- CdGa2Se2S2 (C2): r2SCAN+rVV10 shear elastic modulus 23 GPa, modulus of elasticity in tension 58 GPa
- rhombohedral HfZr₄N₅ (No. 166): r²SCAN bulk modulus 261 GPa
- rhombohedral Ge₃₈BiSb₇I₈ (No. 146): HSEsol average volume per atom 23.5 Å^3/atom
- orthorhombic SrNi₂Zn (No. 51): r²SCAN shear elastic modulus 35 GPa, modulus of elasticity in tension 88 GPa
- orthorhombic Tb₂Zn₂Ga₃ (No. 63): r²SCAN average volume per atom 19.7 Å^3/atom
- Sb4O4Se3 (Amm2): HSE06 computed energy band gap 0.78 eV
- monoclinic CuMgV₂O₇ (No. 13): r²SCAN largest local moment 0.66 Bohr magnetons, spontaneous magnetization 0.00 T, E(lowest non-FM order) − E(FM) -8 meV per magnetic atom
- CeCoGe (P4/nmm): PBEsol average volume per atom 18.4 Å^3/atom [experimental value: volume 19.90 Å³/atom (diffraction)]
- hexagonal Mn₄AlGeC₂ (No. 187): r2SCAN+rVV10 shear elastic modulus 81 GPa, modulus of elasticity in tension 211 GPa
- L10-ordered MnGa: r²SCAN bulk modulus 101 GPa
- trigonal Ag₈Al₇TaO₁₆ (No. 164): r²SCAN shear elastic modulus 49 GPa, modulus of elasticity in tension 131 GPa
- orthorhombic Ca₃PtAs₂ (No. 62): r2SCAN+rVV10 shear elastic modulus 33 GPa, modulus of elasticity in tension 83 GPa
- CsGaP (Immm): r2SCAN+rVV10 crystal density 4.02 g cm⁻³, energy relative to the most stable decomposition products 43 meV/atom, cohesive energy 2.95 eV atom⁻¹
- monoclinic Sc₃Se₂S₂(001) surface (No. 12): r²SCAN adsorption energy of the undissociated H₂ molecule with the r²SCAN meta-GGA -0.19 eV
- hexagonal HoMgNi(213̄0) surface (No. 189), NM calculation: r²SCAN surface energy 1.21 J/m²
- hexagonal Pb₃Mg₂O₈ (No. 186): HSE06 with spin-orbit coupling where it matters, over all directions effective mass of electrons 0.27 mₑ